When ZrCu2Ni2Ga [Imm2] (-0.5% biaxial strain in the (001) plane) is calculated with HSE12, the computed VBM–CBM gap is 0.00 eV. When Zn2Ag4ScYSr2 [C222, orthorhombic] is calculated with r²SCAN+rVV10, the DOS near EF (about ±0.2 eV) is 0.830 states/eV per atom. We ran r²SCAN on Al4Hf2La [I4/mmm, tetragonal] and found that its DOS near EF (about ±0.2 eV) is 0.842 states/eV per atom. We ran r²SCAN on Hf4PtRh [P4/mmm] and found that its ΔEf is -0.72 eV/atom. We ran r²SCAN on Sn2Sc6C [Fm-3m, cubic] (with the lattice vectors of Sc6Sn2O) and found that its DOS near EF (about ±0.2 eV) is 1.014 states/eV per atom. We ran r²SCAN on AlB2PAs2 [Imm2, orthorhombic] and found that its longest P bond length in the first coordination shell is 1.981 Å. When TlPN2 [Fd-3m, cubic] is calculated with rVV10, the incompressibility is 174 GPa. When Zr3SeS5 [R3, rhombohedral] is calculated with HSE06+D3(BJ), the computed VBM–CBM gap is 1.23 eV. We ran r²SCAN on CdBaCO3F2 [P6_3/m, hexagonal] (with the lattice vectors of BaZnCO3F2) and found that its static dielectric constant is 10.8. We ran PBEsol+DMFT on NbAu [Pmma] (on the lattice of NbPt) and found that its computed VBM–CBM gap is 0.00 eV. When Al5CoTi [P4/mmm, tetragonal] is calculated with PBEsol, the lowest optical phonon frequency at Γ (imaginary shown as negative) is 194.2 cm⁻¹. When molybdenum diarsenide (MoAs2) [C2/m, monoclinic] ((001) biaxial strain, ε∥ = +1.6%, ε⊥ = 0) is calculated with r²SCAN, the DOS near EF (about ±0.2 eV) is 0.372 states/eV per atom, the strain energy per atom is 8.975 meV per atom and the average of the two in-plane principal stresses (tension taken as positive) is 5.011 GPa. When ZnCdCaS3 [Cm, monoclinic] is calculated with LDA, the me* is 0.22 mₑ. When AlB2-type MgB2 [P6/mmm] is calculated with PET-MAD-S 1.6 (machine-learned potential), the volume per atom is 9.4 Å³/atom. Measurements on it find a volume of 9.68 Å³/atom (diffraction). We ran HSE06 on ZnAuCsTe2 [Cmme, orthorhombic] and found that its computed VBM–CBM gap is 2.18 eV. We ran r²SCAN on BeK2Cs2Sb2 [R-3m, rhombohedral] and found that its lowest optical phonon frequency at Γ (imaginary shown as negative) is 20.04 cm⁻¹, its direction-averaged lattice contribution to the thermal conductivity at 300 K is 0.459 W m⁻¹ K⁻¹, its lattice contribution to the thermal conductivity normal to the c axis at 300 K is 0.463 W m⁻¹ K⁻¹, its phonon thermal conductivity along the c-axis at 300 K is 0.451 W m⁻¹ K⁻¹ and its isotopically pure lattice thermal conductivity κ_pure at 300 K, averaged over x, y and z is 0.459 W m⁻¹ K⁻¹. When Mo3TaTi2 [P3m1, trigonal] is calculated with EAM (force field), the lowest optical phonon frequency at Γ (imaginary shown as negative) is 121.2 cm⁻¹. When CsAsS2 [Cm, monoclinic] is calculated with AFQMC, the cohesive energy (E_coh) is 3.003 eV/atom. When SnCs2Cl2I2 [I4/mmm, tetragonal] is calculated with LDA, the computed VBM–CBM gap is 1.44 eV. Experiment gives it an optical gap of 2.62 eV. When ordered In0.6Al0.4As0.8Sb0.2 [R3m, rhombohedral] is calculated with r²SCAN, the theoretical density is 4.968 g/cc, the mean nearest-neighbor separation is 2.563 Å, the a-axis lattice constant is 4.254 Å, the unit-cell parameter c is 52.44 Å and the average of the 4 shortest interatomic distances from the In site is 2.668 Å. When PbRhTiLi [F-43m, cubic] is calculated with r²SCAN, the lowest optical phonon frequency at Γ (imaginary shown as negative) is 161.4 cm⁻¹, the average high-frequency dielectric constant is 21.19, the direction-averaged n(0) is 4.604 and the birefringence Δn (ne − no) is 0.000. When NiZrB4 [Cmmm, orthorhombic] is calculated with PBEsol, the ΔEf is -0.63 eV/atom. We ran r²SCAN on In2ScN3 [Imm2, orthorhombic] and found that its me* is 0.26 mₑ. When Rb2ZrClI3Br2 [Cm] is calculated with HSE06, the ΔEf is -1.70 eV/atom.